MACE-MPA-0 (machine-learned potential) predicts that palladium boride (Pd2B) (space group I4/mcm, #140) has a volume of 12.1 Å3/atom. In experiments on Pd2B (Pnnm), the volume is 12.47 Å³/atom (diffraction).